Calculated properties

## MoReS2Se2 (#187), +1.5% biaxial strain in the (0001) plane, other dimensions held
DFT (LDA) results
density of states within about 0.2 eV of the Fermi level: 0.599 states/eV per atom

## Co3Ir (Pmm2)
DFT (r2SCAN) results
net magnetic moment: 1.58 μB/atom

## Sr2ZrSnO6 (#87)
DFT (r2SCAN) results
volume: 13.6 Å³/atom

## Re2B (#140)
DFT (LDA) results
density of states within about 0.2 eV of the Fermi level: 0.420 states/eV per atom

## InGaAl2As2Sb2 (#6)
DFT (r2SCAN) results
lattice constant a: 7.376 Å
lattice constant b: 4.258 Å
lattice constant c: 7.406 Å
density: 4.777 g/cm³
mean distance to the nearest neighbour: 2.559 Å
β of the conventional cell: 109.2 °

## K3B2Nb3O12 (#157), +1.6% biaxial strain in the (0001) plane
SevenNet-l3i5 (machine-learned potential) results
energy relative to the unstrained cell: 6.739 meV/atom
mean in-plane stress, positive in tension: 4.813 GPa

## TeSe3 (#123), -0.8% uniaxial strain along [001]
DFT (PBEsol) results
lowest optical phonon at the zone centre (negative if imaginary): 59.86 cm⁻¹

## AgIn4 (I4/mmm)
PET-OMat-S (machine-learned potential) results
remark: doubtful: it relaxed to a cell whose proportions differ from the given one's by over 8%; without LO-TO splitting
highest zone-center phonon frequency: 102 cm-1

## Sr2MoWO8 (I-4), on the lattice of Ba2MoWO8
HSE06@PBE results
calculated smallest direct gap: 5.779 eV

## LaSc2AlO6 (#31)
DFT (r2SCAN) results
mean electron effective mass: 1.91 m_e

## MoSSe (#187), +1.6% biaxial strain in the (0001) plane, other dimensions held
PBE+D3(BJ) results
remark: doubtful
mean electronic relative permittivity: 13.86

## NiSi (#194), started as wurtzite
MACE-MPA-0 (machine-learned potential) results
volume: 15.5 Å³/atom
observed: NiSi (Pnma): volume 12.10 Å³/atom (diffraction)

## ZnMnTe2 (#160)
DFT (PBE) results
remark: not the ground state; doubtful: the smearing may have much effect on the result
net magnetic moment: 1.25 μB/atom

## LiGaO2 (#92), on the lattice of LiInO2
DFT (PBEsol) results
lowest optical phonon at the zone centre (negative if imaginary): 102.2 cm⁻¹
mean electronic relative permittivity: 3.243
long-wavelength refractive index (mean over directions): 1.801
birefringence (extraordinary less ordinary index): -0.051
observed: unstrained LiGaO2 (Pna21): electronic permittivity 3.03 (along a, by spectroscopic ellipsometry), refractive index 1.7768 (single crystal, at 500 nm, middle principal value)

## CeYAl4 (#216)
DFT (PBE) results
remark: doubtful
density of states within about 0.2 eV of the Fermi level: 1.541 states/eV per atom

## Ti2TaNb3N6 (#8), -1.2% biaxial strain in the (100) plane
DFT (PBE) results
remark: doubtful: the average over energy may be far from the value at the Fermi level itself, and can even change the other way
density of states within about 0.4 eV of the Fermi level: 0.434 states/eV per atom

## TiO2-II (Pbcn), +1.6% uniaxial strain along [001]
DFT (PBE) results
lattice constant a: 4.553 Å
lattice constant b: 5.553 Å
lattice constant c: 5.010 Å
density: 4.188 g/cm³
mean distance to the nearest neighbour: 1.884 Å
shortest distance from Ti to its first shell of neighbours: 1.884 Å
observed: TiO2 (Pbcn): a = 4.531, b = 5.501, c = 4.906 Å (powder, on the paper's own axes); unstrained TiO2 (columbite TiO2-II, Pbcn): density 4.33 g/cm³

## Al2PN (P-4m2)
DFT (r2SCAN) results
elastic constant C44: 97.45 GPa

## La2PtSi6 (#38), -0.8% biaxial strain in the (001) plane
PET-OMat-S (machine-learned potential) results
energy relative to the unstrained cell: 1.328 meV/atom
mean in-plane stress, positive in tension: -1.300 GPa

## In3GaS4 (#156), on the lattice of In3GaSe4
PBE+D3(BJ) results
elastic constant C13: 1.40 GPa
elastic constant C33: 7.07 GPa
elastic constant C44: 5.66 GPa
Poisson's ratio (Hill average): 0.143

## LiCaAlF6 (LiCAF)
SevenNet-0 (machine-learned potential) results
formation energy: -3.56 eV/atom

## CaHg2SnO5 (#156)
r2SCAN+D3(BJ) results
volume: 13.2 Å³/atom

## NaFe2O3 (P-3m1), +1.5% uniaxial strain along [1-100], other dimensions held
MACE-MPA-0 (machine-learned potential) results
remark: not the ground state
energy relative to the unstrained cell: 1.612 meV/atom
uniaxial stress, positive in tension: 3.060 GPa

## TiSiO4 (#3), +1% biaxial strain in the (010) plane
DFT (PBE) results
lattice constant a: 5.983 Å
lattice constant b: 5.396 Å
lattice constant c: 9.476 Å
density: 2.279 g/cm³
mean distance to the nearest neighbour: 1.684 Å
shortest distance from Si to its first shell of neighbours: 1.630 Å